{"formula": "θ-CuAl₂", "experiment": "bulk modulus 117 GPa (powder, equation of state fit)", "xc": "optB86b-vdW", "bulk modulus B_0 [GPa]": 101}
{"formula": "B6P", "sg": "R-3m", "experiment": "Debye temperature 1160 K (boron carbide type, from elastic constants, sound velocities)", "xc": "revPBE", "longitudinal sound speed [km/s]": 13.2, "v_T [km/s]": 8.57, "characteristic Debye temperature Θ [K]": 1350}